Calculations on a two-dimensional structure of WPtS4 with PBE+SOC (remark: doubtful: it includes the strain energy of another functional's geometry) yield a formation energy of -0.3 eV/atom. With DFT (PBEsol), we obtain for InAlN2 (P3m1) (remark: doubtful) a mean electronic relative permittivity of 6.661 and a long-wavelength refractive index (mean over directions) of 2.581. Calculations on Mo4CoPtNi2 (P4/mmm) with MACE-MPA-0 (machine-learned potential) yield a shear modulus (Hill average) of 93.59 GPa, a Young's modulus (Hill average) of 250.5 GPa, an elastic constant C11 of 330.3 GPa, an elastic constant C12 of 241.3 GPa, an elastic constant C13 of 196.6 GPa and an elastic constant C33 of 391.6 GPa. Experimentally, unstrained Cs3Sb2Cl9 (P321) has a band gap of 2.96 eV (powder, diffuse reflectance). Calculations on alpha-Cs3Sb2Cl9 (P321) ((11-20) plane strained biaxially by -2.25%) with PBE0@PBE yield a calculated band gap of 3.7 eV. Calculations on Mg3SnSi2N6 (P31m) ((11-20) plane strained biaxially by +2%) with HSE06@PBE yield a calculated smallest direct gap of 1.450 eV. Calculations on Ge2Ti2Te5 (P-3m1) (+3% strain along [11-20], no Poisson relaxation) with rev-vdW-DF2 yield a mean distance to the nearest neighbour of 2.823 Å, a shortest distance from Ge to its first shell of neighbours of 2.920 Å and a longest distance from Ge to its first shell of neighbours of 3.292 Å. With AM05, we obtain for LiCaSn (P-6m2) a density of states within about 0.2 eV of the Fermi level of 0.406 states/eV per atom. Calculations on CdZnTe2 (P3m1) (-3% uniaxial strain along [11-20]) with DFT-LDA yield a hole mass (harmonic mean over directions) of 0.180 m_e, an energy relative to the unstrained cell of 4.718 meV/atom and a uniaxial stress, positive in tension of -1.717 GPa. With PBE+U, we obtain for TlFeW2O8 (P2/c) a volume of 14 Å³/atom. With LAK, we obtain for TaNbN2 (Cm) (remark: doubtful: it includes the strain energy of another functional's geometry) a formation energy of -1.2 eV/atom. With revPBE, we obtain for CaPb2 (P63/mmc) a calculated band gap of 0.0 eV. With optB88-vdW, we obtain for a sheet of ScSbSeTe2 (+2.4% biaxial strain in its plane) (remark: without LO-TO splitting) a highest zone-center phonon frequency of 227 cm-1. With DFT (PBEsol), we obtain for Ge3Si3N8 (C2) (ε_[001] = -1%, uniaxial) an energy relative to the unstrained cell of 0.638 meV/atom and a uniaxial stress, positive in tension of -1.962 GPa. With PW91, we obtain for RuCoSi4 (P4/mmm) (pressure: 12 GPa) a calculated band gap of 0.0 eV. With DFT (PBEsol), we obtain for PbBe2Ge2 (P4/nmm) (ε_[100] = +4.5%, uniaxial) a volume of 17 Å³/atom. Calculations on Ruddlesden-Popper Sr3Mo2O7 (I4/mmm) ((001) plane strained biaxially by +2%) with LAK yield a calculated band gap of 0.0 eV. Calculations on TiTaCo6 (P4/mmm) with DFT-LDA yield a lattice constant a of 3.529 Å, a lattice constant c of 7.038 Å, a density of 11.04 g/cm³, a mean distance to the nearest neighbour of 2.474 Å, a shortest distance from Ta to its first shell of neighbours of 2.495 Å and a longest distance from Ta to its first shell of neighbours of 2.516 Å. Calculations on K3W4O12 (Im-3m) (pressure: 12 GPa) with DFT (PBEsol) (remark: doubtful) yield a density of states within about 0.4 eV of the Fermi level of 0.162 states/eV per atom. Measurements on ZnS (sphalerite, F-43m) at ambient pressure find a = 5.409 Å (298 K) and a density of 4.1 g/cm³. With DFT (PBE), we obtain for zinc-blende ZnS (F-43m) (at 1.5 GPa) a lattice constant a of 5.414 Å, a density of 4.079 g/cm³, a mean distance to the nearest neighbour of 2.344 Å, a shortest distance from S to its first shell of neighbours of 2.344 Å, a longest distance from S to its first shell of neighbours of 2.344 Å and a change in volume of -2.063 %. Calculations on H4NF-I (strained +2.25% in shear between [1-100] and [0001]) with HSE06@PBE yield a calculated band gap of 8.0 eV. Calculations on W2Mo2Ge3Si5 (Pm) (+3% uniaxial strain along [010]) with DFT (PBEsol) yield an energy relative to the unstrained cell of 15.45 meV/atom and a uniaxial stress, positive in tension of 11.67 GPa. Calculations on Al2AsBi (P3m1) (in the Al2AsSb lattice) with HSE06 hybrid DFT yield a calculated band gap of 0.3 eV. With rSCAN, we obtain for HgCdSeTe (Amm2) a density of states within about 0.2 eV of the Fermi level of 0.191 states/eV per atom and a mean Fermi velocity of 7.849 10⁵ m/s. Calculations on Li3MnB2O6 (P21/c) with PBE+U yield a volume of 9 Å³/atom. With revPBE, we obtain for Cu2TeSe (P-6m2) (-1% biaxial strain in the (0001) plane) (remark: without LO-TO splitting) a highest zone-center phonon frequency of 156 cm-1. Calculations on a two-dimensional structure of BiSbSe3 with DFT (PBEsol) (remark: doubtful) yield an ionization energy of 5.7 eV. As measured, unstrained AgCrS2 (R3m) has a volume of 17.93 Å³/atom (4 K, diffraction). Calculations on AgCrS2 (C2/m) ((001) plane strained biaxially by +2.4%) with DFT (PBEsol) yield a volume of 18 Å³/atom. Calculations on hexagonal Laves phase ScOs2 (ε_[1-100] = +1%, uniaxial) with DFT (PBE) (remark: doubtful: the k-mesh, or the interpolation on it, may be too coarse) yield an energy relative to the unstrained cell of 1.073 meV/atom and a uniaxial stress, positive in tension of 1.698 GPa. Calculations on Y2ZrO5 (Pnma) (+3% uniaxial strain along [001]) with MACE-MPA-0 (machine-learned potential) yield an energy relative to the unstrained cell of 4.984 meV/atom and a uniaxial stress, positive in tension of 3.572 GPa. Calculations on CaNbAsO6 (P312) with MACE-MPA-0 (machine-learned potential) yield a bulk modulus of 103 GPa. With BLYP, we obtain for Hf4Sn2SiGeO16 (P-4m2) (ε_[110] = -0.8%, uniaxial) a calculated smallest direct gap of 3.453 eV. Experimentally, unstrained ZrSiS (P4/nmm) has a volume of 16.95 Å³/atom (diffraction). Calculations on ZrSiS (P4/nmm) ((110) plane strained biaxially by +0.8%) with DFT (PBEsol) yield a volume of 17 Å³/atom.